Calculations on cubic Ga₃Er (Pm3̄m, no. 221) with r²SCAN yield an average volume per atom of 18.6 Å³/atom. In the lab, it shows a volume of 18.67 Å³/atom (diffraction).
With r²SCAN, we obtain for Hf3TaN4 (Pm-3m) an average volume per atom of 11.3 Å³/atom.
Calculations on orthorhombic InGe₃As₃Se (F222, no. 22) with HSE06 yield an average volume per atom of 25.7 Å³/atom.
With r²SCAN, we obtain for tetragonal Zr₂Si₃ (I4̄m2, no. 119) an average volume per atom of 17.1 Å³/atom.
Calculations on MnNb2O6 (Pbcn) with r2SCAN+U yield an average volume per atom of 11.8 Å³/atom. Experiment gives it a volume of 11.73 Å³/atom (diffraction).
Calculations on monoclinic Sn₃CrInZn₇ON₁₁ (Pm, no. 6) with r²SCAN yield an average volume per atom of 12.8 Å³/atom.
With r2SCAN+rVV10, we obtain for orthorhombic PdGeSe (Pca2₁, no. 29) an average volume per atom of 18.5 Å³/atom.
With r2SCAN+rVV10, we obtain for cubic CsSbCl₃ (Pm3̄m, no. 221) an average volume per atom of 32.9 Å³/atom.
With r2SCAN+rVV10, we obtain for orthorhombic PdBaP₂O₇ (Pnma, no. 62) an average volume per atom of 13.1 Å³/atom.
Calculations on orthorhombic CuTa2O6 (Pmmm) with r2SCAN+U yield an average volume per atom of 11.8 Å³/atom.
With r2SCAN+rVV10, we obtain for monoclinic AgLiSe₂ (P2₁/c, no. 14) an average volume per atom of 20.6 Å³/atom.
Calculations on Dy3Er3Pb2B2 (Amm2) with r²SCAN yield an average volume per atom of 25.1 Å³/atom.
With r2SCAN+rVV10, we obtain for AuSbTe (C2/c) an average volume per atom of 27.2 Å³/atom.
With r²SCAN, we obtain for rhombohedral TlIO₃ (R3m, no. 160) an average volume per atom of 18.6 Å³/atom.
With r²SCAN, we obtain for trigonal Al₃Hf₄SiC₇ (P3m1, no. 156) an average volume per atom of 11.8 Å³/atom.
With r²SCAN, we obtain for ScMn2Ge2 (I4/mmm) an average volume per atom of 16.6 Å³/atom.
With r²SCAN, we obtain for orthorhombic Ni₃B (Pnma, no. 62) an average volume per atom of 9.2 Å³/atom. Experimentally, it has a volume of 9.48 Å³/atom (293 K, diffraction).
With r²SCAN, we obtain for tetragonal AlRh₄Sc₃ (P4/nmm, no. 129) an average volume per atom of 15.7 Å³/atom.
With r²SCAN, we obtain for trigonal Sc₂Cu₃YS₆ (P31m, no. 157) an average volume per atom of 18.8 Å³/atom.
Calculations on Ba4YBi2SbO12 (P4/mmm) with r²SCAN yield an average volume per atom of 15.8 Å³/atom.
With PBEsol, we obtain for trigonal NbTi₃Hf₂C₂N₄ (P3̄m1, no. 164) an average volume per atom of 10.4 Å³/atom.
With vdW-DF-cx, we obtain for tetragonal Ca₈GeSb (P4mm, no. 99) an average volume per atom of 35.2 Å³/atom.
Calculations on orthorhombic InTeO₃Br (Pmn2₁, no. 31) with r²SCAN yield an average volume per atom of 22.0 Å³/atom.
Calculations on orthorhombic Lu₄Sb₃Se (Cmmm, no. 65) with r²SCAN yield an average volume per atom of 26.6 Å³/atom.
Calculations on tetragonal Al₂MgSc (I4/mmm, no. 139) with r2SCAN+rVV10 yield an average volume per atom of 18.9 Å³/atom.
Calculations on monoclinic AlY₂Te₂Cl₅ (C2/m, no. 12) with r²SCAN yield an average volume per atom of 33.3 Å³/atom.
Calculations on orthorhombic InGeP (Pmn2₁, no. 31) with r2SCAN+rVV10 yield an average volume per atom of 24.5 Å³/atom.
Calculations on tetragonal AuZnAgSiTe₄ (I4̄, no. 82) with HSE06+D3 yield an average volume per atom of 28.1 Å³/atom.
With r2SCAN+rVV10, we obtain for trigonal HgSe₇ (P3₁21, no. 152) an average volume per atom of 26.6 Å³/atom.
Calculations on cubic AlCu₂Zr₃N (Fd3̄m, no. 227) with PBEsol yield an average volume per atom of 15.0 Å³/atom.
Calculations on Mn2Co4AlSi (R-3m) with r²SCAN yield an average volume per atom of 11.1 Å³/atom.
With r2SCAN+U+rVV10, we obtain for monoclinic Ni₃Cd₂O₈ (C2/m, no. 12) an average volume per atom of 10.6 Å³/atom.